First-principles data

Na₂CO₃ (space group C2/m) by r2SCAN → cell volume per atom 11.2 Å³/atom [measured: volume = 11.52 Å³/atom (diffraction)]
K2TaNbO6 (space group P4/mmm) by PET-OMat-S (machine-learned potential) → cell volume per atom 13.2 Å³/atom
ordered ZnS₀.₂₅Se₀.₇₅ (space group P6̄m2) by LDA (remark: doubtful: it relaxed to a cell whose proportions differ from the given one's by over 8%) → cell volume per atom 21.0 Å³/atom
TiCo (space group Pm3̄m) by TPSS (remark: not the ground state) → cell volume per atom 13.0 Å³/atom
NbN (space group Fm-3m) by r2SCAN → cell volume per atom 10.7 Å³/atom [measured: volume = 10.52 Å³/atom (diffraction)]
Ni₄InSi (space group P6̄m2) by SevenNet-l3i5 (machine-learned potential) → cell volume per atom 12.3 Å³/atom
Ca₂F₃Cl (space group R3m) by PBEsol → cell volume per atom 16.5 Å³/atom
AuGaNCl (space group R3m) by vdW-DF → cell volume per atom 16.9 Å³/atom